We ran DFT (r2SCAN) on IrO2 (space group P42/mnm) (+2% uniaxial strain along [001]) and found that its density of states within about 0.2 eV of the Fermi level is 0.475 states/eV per atom, its energy relative to the unstrained cell is 7.030 meV/atom and its uniaxial stress, positive in tension is 10.73 GPa.

We ran r²SCAN+rVV10 on Pb3NiP4 (space group I-42m) and found that its density of states within about 0.2 eV of the Fermi level is 0.218 states/eV per atom.

When a two-dimensional structure of GaSb (gallium antimonide) (on the lattice of AlSb) is calculated with DFT (LDA) (remark: doubtful), the density of states within about 0.2 eV of the Fermi level is 0.392 states/eV per atom.

We ran WC on Ru9Re (space group P-6m2) and found that its density of states within about 0.2 eV of the Fermi level is 0.781 states/eV per atom.

When W2NbCN2 (space group P-6m2) (-2.4% uniaxial strain along [0001]) is calculated with DFT-PBEsol, the density of states within about 0.2 eV of the Fermi level is 0.261 states/eV per atom.

We ran DFT (LDA) on Zr2Si3C3Sn2 (space group R3m) and found that its density of states within about 0.2 eV of the Fermi level is 0.286 states/eV per atom.

We ran DFT (r2SCAN) on IrWO4 (space group P-6m2) and found that its density of states within about 0.2 eV of the Fermi level is 0.938 states/eV per atom.

When GaCoHf (space group P-62m) (-4.5% biaxial strain in the (10-10) plane) is calculated with optB88-vdW, the density of states within about 0.2 eV of the Fermi level is 0.701 states/eV per atom, the energy relative to the unstrained cell is 57.38 meV/atom and the mean in-plane stress, positive in tension is -14.48 GPa.

We ran DFT-PBEsol on ordered InP0.2As0.4Sb0.4 (space group R3m) (remark: doubtful) and found that its density of states within about 0.2 eV of the Fermi level is 0.039 states/eV per atom.

We ran DFT-PBE on W2Ta3C5 (space group C2/m) and found that its density of states within about 0.2 eV of the Fermi level is 0.375 states/eV per atom.

We ran DFT (LDA) on VScS2Se2 (space group P3m1) and found that its density of states within about 0.2 eV of the Fermi level is 0.528 states/eV per atom, its spin polarisation near the Fermi level is -14.56 % and its largest spin moment on one atom is 0.724 μB.

We ran DFT-PBEsol on TiFe2BaO6 (space group P4/mmm) (remark: doubtful) and found that its density of states within about 0.2 eV of the Fermi level is 0.622 states/eV per atom, its spin polarisation near the Fermi level is -71.00 % and its largest spin moment on one atom is 2.273 μB.

When VS2 (vanadium disulfide) (space group P-3m1) is calculated with LDA (VWN), the density of states within about 0.2 eV of the Fermi level is 0.682 states/eV per atom and the mean Fermi velocity is 3.448 10⁵ m/s.

When a two-dimensional structure of ReMoSe4 (on the lattice of MoReS4) is calculated with DFT (LDA), the density of states within about 0.2 eV of the Fermi level is 0.369 states/eV per atom.

We ran optB86b-vdW on InS (indium monosulfide) (space group P63/mmc) (started as NiAs type) and found that its density of states within about 0.2 eV of the Fermi level is 0.344 states/eV per atom, its mean Fermi velocity is 7.103 10⁵ m/s and its energy relative to the P63/mmc structure is 105.2 meV/atom.

When Ir (space group P63/mmc) is calculated with DFT-PBE, the density of states within about 0.2 eV of the Fermi level is 1.007 states/eV per atom and the mean Fermi velocity is 5.679 10⁵ m/s.

In the lab, PtCo (P4/mmm) shows an ordered moment of 1.7 μB (for Co, on a powder). When L10 PtCo (space group P4/mmm) is calculated with DFT-PBEsol, the density of states within about 0.2 eV of the Fermi level is 1.166 states/eV per atom, the mean Fermi velocity is 3.718 10⁵ m/s, the spin polarisation near the Fermi level is -64.92 % and the largest spin moment on one atom is 1.913 μB.

We ran DFT-PBE on ordered Cd0.8Zn0.2O (space group R-3m) (+1.6% biaxial strain in the (0001) plane) (remark: doubtful) and found that its density of states within about 0.2 eV of the Fermi level is 0.029 states/eV per atom.

We ran r²SCAN+rVV10 on ReVS2Te2 (space group P-6m2) and found that its density of states within about 0.2 eV of the Fermi level is 0.338 states/eV per atom, its spin polarisation near the Fermi level is -16.78 % and its largest spin moment on one atom is 1.042 μB.

In the lab, Cd (P63/mmc) shows a shear modulus of 24.03 GPa (cast) and a Young's modulus of 49.9 GPa (isotropic). When Cd (cadmium) (space group I4/mmm) is calculated with DFT (r2SCAN), the density of states within about 0.2 eV of the Fermi level is 0.299 states/eV per atom, the mean Fermi velocity is 14.44 10⁵ m/s, the shear modulus (Hill average) is 11.55 GPa, the Young's modulus (Hill average) is 32.28 GPa, the elastic constant C11 is 50.26 GPa and the elastic constant C12 is 48.40 GPa.

When cubic SrVO3 (space group Pm-3m) is calculated with DFT-PBE, the density of states within about 0.2 eV of the Fermi level is 0.310 states/eV per atom and the largest spin moment on one atom is 0.000 μB.

In the lab, Ti (α, P63/mmc) shows a shear modulus of 45.6 GPa. In the lab, Ti (α, hcp, P63/mmc) shows a Young's modulus of 116 GPa (annealed). We ran RPBE on Ti (space group Fm-3m) and found that its density of states within about 0.2 eV of the Fermi level is 1.764 states/eV per atom, its mean Fermi velocity is 3.248 10⁵ m/s, its shear modulus (Hill average) is 36.89 GPa, its Young's modulus (Hill average) is 98.93 GPa, its elastic constant C11 is 127.1 GPa and its elastic constant C12 is 91.84 GPa.

When NbO2 (niobium dioxide) (space group I41/amd) is calculated with DFT-PBEsol, the density of states within about 0.2 eV of the Fermi level is 0.254 states/eV per atom and the energy relative to the rutile structure is 5.29 meV/atom.

When PdPtTi2Si4 (space group Pm) (+2% uniaxial strain along [010]) is calculated with DFT (r2SCAN), the density of states within about 0.2 eV of the Fermi level is 0.379 states/eV per atom, the energy relative to the unstrained cell is 1.696 meV/atom and the uniaxial stress, positive in tension is 2.013 GPa.